| crystal | symmetry | case | lab value | functional | remark | result |
|---|---|---|---|---|---|---|
| ZrHfS3Te | P3m1 | - | - | vdW-DF2 | - | calculated band gap 0.0 eV |
| BaSr3Pd | Pm-3m | - | - | r²SCAN | doubtful | density of states within about 0.2 eV of the Fermi level 0.847 states/eV per atom |
| KNaLiSb | R3m | at the lattice parameters of KNaLiAs | - | TASK | - | calculated smallest direct gap 1.641 eV |
| Zn3Cu | P63/mmc | - | - | PBEsol | - | density of states within about 0.2 eV of the Fermi level 0.244 states/eV per atom |
| Ti3MoGe2 | P2/m | - | - | HSE12s+SOC | - | volume 15 Å³/atom |
| SrTe | P63/mmc | uniaxially strained by -1.2% along [11-20] | unstrained SrTe (Fm-3m): smallest direct gap = 3.6 eV (optical spectroscopy) | evGW0@r2SCAN | - | calculated smallest direct gap 3.518 eV |
| LuScInF7 | Amm2 | - | - | PBEsol | - | lowest optical phonon at the zone centre (negative if imaginary) -50.75 cm⁻¹; mean electronic relative permittivity 2.855; long-wavelength refractive index (mean over directions) 1.690 |
| Ba4As2ClBr | P2/m | - | - | HSE12s | - | calculated band gap 1.7 eV |
| rocksaline MgMoN2 | - | - | - | optB88-vdW | - | calculated smallest direct gap 1.615 eV |
| Sc2HfInC | P4/mmm | - | - | MACE-MPA-0 (machine-learned potential) | - | energy of formation -0.6 eV/atom |
| CuPd3 | I4/mmm | - | - | HSE06 | - | density of states within about 0.2 eV of the Fermi level 0.729 states/eV per atom; mean Fermi velocity 4.064 10⁵ m/s |
| W | P6/mmm | - | W (Im-3m): volume = 15.85 Å³/atom (298 K, diffraction) | PBEsol | - | volume 16 Å³/atom |
| HgGa4P4S | R3m | - | - | LDA | doubtful: it includes the strain energy of another functional's geometry | energy of formation -0.4 eV/atom |
| CdSn2I6 | C2/m | +1% [100] uniaxial strain, lateral dimensions fixed | - | r2SCAN+rVV10 | - | calculated smallest direct gap 2.203 eV |
| Cd3ZnS2Te2 | Pmm2 | - | - | PBEsol+D3(BJ) | - | hole mass (harmonic mean over directions) 0.150 m_e |
| PtCoSi | P4/nmm | - | - | HSE06 | - | density of states within about 0.2 eV of the Fermi level 0.361 states/eV per atom |
| Rb2MnI4 | I4/mmm | - | - | r2SCAN+rVV10 | - | net moment 0.0 μB/atom |
| NbPt | Pmma | uniaxially strained by +1.6% along [001] | - | SG4 | - | density of states within about 0.2 eV of the Fermi level 0.850 states/eV per atom; mean Fermi velocity 4.012 10⁵ m/s; energy relative to the unstrained cell 4.108 meV/atom; uniaxial stress, positive in tension 5.359 GPa |
| rhombohedral Ba2BiTaO6 | - | at a pressure of 10 GPa | - | PBEsol | - | static permittivity 48 |
| Pb4SnSSe4 | R3m | - | - | PBEsol | - | energy of formation -0.5 eV/atom |
| Mg6Se5O | P31m | - | - | PBEsol | - | mean electron mass 0.20 m_e |
| Hf2InC | R-3m | - | Hf2InC (P63/mmc): density = 11.57 g/cm³ (theoretical density from lattice parameters) | r²SCAN | - | density 11.43 g/cm³; mean distance to the nearest neighbour 2.484 Å; lattice constant a 3.314 Å; lattice constant c 22.16 Å; shortest distance from In to another atom 3.127 Å |
| SrAu2 | Fd-3m | - | SrAu2 (Imma): volume = 24.15 Å³/atom (diffraction) | MS-PBEl | - | volume 23 Å³/atom |
| Zr2InAl | I-4m2 | - | - | PBEsol | - | phonon-limited resistivity at 300 K 46 μΩ cm |
| NaGaSe2 | R-3m | - | - | r²SCAN | - | hole mass (harmonic mean over directions) 0.498 m_e |
| CsAgHfF6 | P312 | - | - | r²SCAN | - | mean electron mass 0.69 m_e |
| cubic BaTiO3 | Pm-3m | - | volume = 12.89 Å³/atom (diffraction) | HISS | - | volume 12 Å³/atom |
| HfTiTe4 | P2/m | - | - | r2SCAN+D3(BJ) | - | shortest distance from Ti to its first shell of neighbours 2.786 Å; longest distance from Ti to its first shell of neighbours 2.798 Å |
| As2GaN3 | P3m1 | - | - | LDA | doubtful: it relaxed to a cell whose proportions differ from the given one's by over 8% | calculated band gap 0.0 eV |
| MgPdCuSi | F-43m | - | - | LDA | - | density of states within about 0.2 eV of the Fermi level 0.257 states/eV per atom; mean Fermi velocity 9.769 10⁵ m/s |
| Na2MgHgF6 | R3 | uniaxially strained by +1% along [1-100] | - | r²SCAN | - | volume 13 Å³/atom |
| B19 TiAu | Pmma | -3% (100) biaxial strain | - | r²SCAN | - | lowest optical phonon at the zone centre (negative if imaginary) 61.64 cm⁻¹ |